Calculated properties

* Na4Pa3UN8 [R-3m]: r2SCAN formation energy -1.39 eV per atom
* Sr₂CaRh₂ [Immm]: r2SCAN formation energy -0.24 eV per atom
* RbLiUSe3 [P21/m]: r²SCAN+rVV10 formation energy -1.54 eV per atom
* Cs₂RbCuF₆ [Fm3̄m]: r2SCAN formation energy -2.58 eV per atom
* CsAg₂(SeO₃)₂ [P1̄]: r2SCAN formation energy -0.81 eV per atom
* Ca₅In₃ [P6̄2m]: r2SCAN formation energy -0.47 eV per atom
* K₃YF₇ [Cm]: r2SCAN formation energy -3.23 eV per atom
* K₃NpBr₆ [P2₁/c]: r²SCAN+rVV10 formation energy -1.96 eV per atom
* K₂Ca₂SbP [P4mm]: r²SCAN+rVV10 formation energy -0.95 eV per atom
* K₆Br₅Cl [C2/m]: r²SCAN+rVV10 formation energy -2.03 eV per atom
* CaLa₄P₅ [Immm]: r²SCAN+rVV10 formation energy -1.63 eV per atom
* Na2BaS2 [P-3m1]: r²SCAN+rVV10 formation energy -1.74 eV per atom
* K₃Np₂O₇ [P1̄]: r²SCAN+U formation energy -2.76 eV per atom
* LiCr₂SbO₆ [R3]: r²SCAN+U formation energy -2.11 eV per atom
* Ti₂V₄Ge₃C₃ [C2/c]: r2SCAN formation energy -0.65 eV per atom
* AgCoTe₂ [R3̄m]: r²SCAN+rVV10 formation energy -0.01 eV per atom
* VCoB₃ [Cmcm]: r2SCAN formation energy -0.60 eV per atom
* Ba₄CaIr₃O₁₂ [C2/m]: r2SCAN formation energy -2.11 eV per atom
* C12H28O4P2PtS4 [P-1]: r²SCAN+rVV10 formation energy -0.38 eV per atom
* CaPtO₃ [P6₃22]: r2SCAN formation energy -1.71 eV per atom
* SrRh₂Zn₃ [Cmcm]: r2SCAN formation energy -0.45 eV per atom
* CaNi2Zn4 [I4/mmm]: r2SCAN formation energy -0.21 eV per atom
* BaGaAl [P4/nmm]: r2SCAN formation energy -0.46 eV per atom
* LaAu₉Zn₃ [C2/m]: r2SCAN formation energy -0.38 eV per atom
* SrLa₃Al₈ [R3m]: r2SCAN formation energy -0.47 eV per atom
* CaCr2O4 [Fd-3m]: r²SCAN+U formation energy -2.64 eV per atom; vs lab value: CaCr2O4 (Pnma): formation enthalpy -1830 kJ/mol, or -2.71 eV/atom (298 K, thermochemical tables)
* Fe₂Pt₄Cu₃ [C2/m]: r2SCAN formation energy -0.25 eV per atom
* Hg(SeH)I [R3m]: r²SCAN+rVV10 formation energy -0.13 eV per atom
* V₃Cr₄Mn [P4/mmm]: r2SCAN formation energy -0.01 eV per atom
* KTcF8 [P4/nmm]: r2SCAN formation energy -2.22 eV per atom
* Zr₄GaAlC₂ [P6̄m2]: r2SCAN formation energy -0.79 eV per atom
* SmMn₂O₅ [Pbam]: r²SCAN+U formation energy -2.65 eV per atom